## Nb2VCN2 (I4/mmm)
r2SCAN meta-GGA results
E_form: -0.97 eV per atom

## PtPdGe (I-4m2)
r2SCAN meta-GGA results
E_form: -0.46 eV per atom

## Ga3Ti (P4/mmm)
LAK results
remark: doubtful: it includes the strain energy of another functional's geometry
E_form: -0.07 eV per atom

## In2NP (R3m)
GGA-PBEsol results
E_form: 0.06 eV per atom

## NbHfGe2 (P4/mmm)
PET-MAD-S 1.6 (machine-learned potential) results
E_form: -0.39 eV per atom

## MoNi (Pm-3m)
GGA-PBEsol results
E_form: 0.28 eV per atom

## Rh3AlBe2 (P-3m1)
LAK results
remark: doubtful: it includes the strain energy of another functional's geometry
E_form: -0.76 eV per atom

## MoGeC2 (R3m)
optB88-vdW results
remark: doubtful: it includes the strain energy of another functional's geometry
E_form: 0.54 eV per atom

## RhLaSi3 (I4mm)
r2SCAN meta-GGA results
E_form: -0.87 eV per atom

## Ga3Pt2 (P-3m1)
GGA-PBEsol results
E_form: -0.61 eV per atom

## LiO3Br (R3m)
SevenNet-0 (machine-learned potential) results
E_form: -0.59 eV per atom
measured: LiO3Br (phase not stated): formation enthalpy = -356.4 kJ/mol, or -0.7388 eV/atom (single crystal, 298 K)

## WTaHf2N2 (P4mm)
r2SCAN+SOC results
E_form: -0.52 eV per atom

## W2Ta (I4/mmm)
r2SCAN meta-GGA results
E_form: -0.12 eV per atom

## Pb3ScSe4 (Pm-3m)
LAK results
remark: doubtful: it includes the strain energy of another functional's geometry
E_form: -0.73 eV per atom

## LaMg3 (Fm-3m)
GGA-PBE results
E_form: -0.14 eV per atom
measured: formation enthalpy = -53.6 kJ/mol

## dinickel boride (I4/mcm)
GGA-PBEsol results
E_form: -0.35 eV per atom
measured: formation enthalpy = -63.8 kJ/mol (tetragonal, 298 K)

## Ag3Pd (Pm-3m)
r2SCAN meta-GGA results
remark: doubtful: it includes the strain energy of another functional's geometry
E_form: -0.06 eV per atom

## TiHfC (R3m)
r2SCAN+D3(BJ) results
E_form: -0.76 eV per atom

## Al2NP (P3m1)
GGA-PBE results
E_form: -0.68 eV per atom

## L10 IrNb
optB86b-vdW results
E_form: -0.56 eV per atom

## AlBaGe (P-6m2)
PBE+D3(BJ) results
E_form: -0.49 eV per atom

## NbRuCN (R3m)
GGA-PBEsol results
E_form: -0.34 eV per atom

## In2ScYN4 (P4mm)
r2SCAN meta-GGA results
E_form: -1.00 eV per atom

## AuZnAs (F-43m)
AM05 results
E_form: 0.11 eV per atom

## Pt2TeS (Fmmm)
GGA-PBEsol results
E_form: -0.21 eV per atom

## gamma titanium aluminide
GGA-PBEsol results
E_form: -0.41 eV per atom
measured: formation enthalpy = -72.7 kJ/mol, or -0.377 eV per atom

## Mo2ZrHfN4 (P4/mmm)
MACE-MPA-0 (machine-learned potential) results
E_form: -1.00 eV per atom

## L12 ScPt3 (Pm-3m)
PET-OMAD-S (machine-learned potential) results
E_form: -1.05 eV per atom
measured: formation enthalpy = -380 kJ/mol

## MoNb2N3 (P-6m2)
r2SCAN meta-GGA results
E_form: -1.01 eV per atom

## W2CSi (P-6m2)
r2SCAN meta-GGA results
E_form: 0.02 eV per atom

## CaNi2Ge2 (I4/mmm)
GGA-PBEsol results
E_form: -0.59 eV per atom

## Ba2NBr (R-3m)
GGA-PBEsol results
E_form: -1.38 eV per atom